Simulation summary

Ba2InSbO6 (P4/mmm) / PBEsol (remark: without LO-TO splitting) / highest phonon wavenumber at q = 0 (without LO–TO splitting): 678 cm^-1
w-BN (P63mc) / PET-OMat-S+D3(BJ) (machine-learned potential) (remark: without LO-TO splitting) / highest phonon wavenumber at q = 0 (without LO–TO splitting): 1124 cm^-1 [observed: BN (hexagonal, P63/mmc): highest zone-centre phonon 1370 cm⁻¹ (Lorentz oscillator parameters from literature infrared data)]
orthorhombic TiW (Cmmm, orthorhombic), +3% biaxial strain parallel to (010), zero out-of-plane strain / PBE (remark: without LO-TO splitting) / highest phonon wavenumber at q = 0 (without LO–TO splitting): 195 cm^-1
monoclinic Hg₂ZnS₂Se (Cm, monoclinic) / Stillinger-Weber (force field) (remark: without LO-TO splitting) / highest phonon wavenumber at q = 0 (without LO–TO splitting): 423 cm^-1
trigonal Ga₅Al₃Se₈ (P3m1, trigonal) / PBE+D3(BJ) (remark: without LO-TO splitting) / highest phonon wavenumber at q = 0 (without LO–TO splitting): 413 cm^-1
AuBr, ultrathin sheet, isotropic in-plane strain of -1% / r2SCAN (remark: without LO-TO splitting) / highest phonon wavenumber at q = 0 (without LO–TO splitting): 240 cm^-1
fluorite-type CoSi₂ (Fm3̄m, cubic), (001)-plane biaxial strain: -0.8% / PET-MAD-S 1.6 (machine-learned potential) (remark: without LO-TO splitting) / highest phonon wavenumber at q = 0 (without LO–TO splitting): 321 cm^-1
orthorhombic ZrNbTi₂Si₄ (Pmm2, orthorhombic) / PET-OMat-S (machine-learned potential) (remark: without LO-TO splitting) / highest phonon wavenumber at q = 0 (without LO–TO splitting): 387 cm^-1
AlBN2 (P3m1), -2% biaxial strain in the (0001) plane / PBEsol (remark: without LO-TO splitting) / highest phonon wavenumber at q = 0 (without LO–TO splitting): 1156 cm^-1
trigonal CuZnO₂ (P3m1, trigonal) / MACE-MPA-0 (machine-learned potential) (remark: without LO-TO splitting) / highest phonon wavenumber at q = 0 (without LO–TO splitting): 441 cm^-1
β-MgPd₃ (Pm3̄m, cubic) / PBE (remark: doubtful; without LO-TO splitting) / highest phonon wavenumber at q = 0 (without LO–TO splitting): 200 cm^-1
rhombohedral Sc₄AlN₅ (R3̄m, rhombohedral) / SevenNet-0+D3(BJ) (machine-learned potential) (remark: without LO-TO splitting) / highest phonon wavenumber at q = 0 (without LO–TO splitting): 750 cm^-1
rhombohedral ScGaO₃ (R3c, rhombohedral) / PBE (remark: without LO-TO splitting) / highest phonon wavenumber at q = 0 (without LO–TO splitting): 623 cm^-1
tetragonal SrTiO₃ (P4mm, tetragonal) / revPBE+U (remark: without LO-TO splitting) / highest phonon wavenumber at q = 0 (without LO–TO splitting): 512 cm^-1 [observed: SrTiO3 (cubic perovskite, Pm-3m): highest zone-centre phonon 544 cm⁻¹ (single crystal, 300 K, infrared ellipsometry)]
β′-AgZn (Pm-3m) / PBEsol (remark: without LO-TO splitting) / highest phonon wavenumber at q = 0 (without LO–TO splitting): 164 cm^-1
rhombohedral GaBN₂ (R3m, rhombohedral) / r2SCAN (remark: without LO-TO splitting) / highest phonon wavenumber at q = 0 (without LO–TO splitting): 1072 cm^-1
monoclinic Li₅SbO₅ (C2/m, monoclinic), uniaxial strain ∥ [001]: +3%, transverse dimensions constant / PBEsol (remark: without LO-TO splitting) / highest phonon wavenumber at q = 0 (without LO–TO splitting): 682 cm^-1
cubic Al₃InAs₄ (P4̄3m, cubic) / PBE (remark: without LO-TO splitting) / highest phonon wavenumber at q = 0 (without LO–TO splitting): 351 cm^-1
Hg3S2Te (P3m1) / Stillinger-Weber (force field) (remark: without LO-TO splitting) / highest phonon wavenumber at q = 0 (without LO–TO splitting): 338 cm^-1
CuAu-ordered Ga₂PAs, -3% biaxial strain parallel to (001), zero out-of-plane strain / GFN1-xTB (tight binding) (remark: without LO-TO splitting) / highest phonon wavenumber at q = 0 (without LO–TO splitting): 331 cm^-1
WC-type MoP / LDA (remark: without LO-TO splitting) / highest phonon wavenumber at q = 0 (without LO–TO splitting): 416 cm^-1 [observed: highest zone-centre phonon 409 cm⁻¹ (single crystal, Raman at room temperature)]
orthorhombic Bi₂Sc₄InGaN₈ (Cmmm, orthorhombic) / SevenNet-0 (machine-learned potential) (remark: without LO-TO splitting) / highest phonon wavenumber at q = 0 (without LO–TO splitting): 556 cm^-1
ZrPtSi (F-43m), -0.5% biaxial strain in the (001) plane / LDA (remark: without LO-TO splitting) / highest phonon wavenumber at q = 0 (without LO–TO splitting): 274 cm^-1
antiperovskite Ca₃PbO (Pm3̄m, cubic), +2% uniaxial strain parallel to [110] / PBEsol (remark: without LO-TO splitting) / highest phonon wavenumber at q = 0 (without LO–TO splitting): 292 cm^-1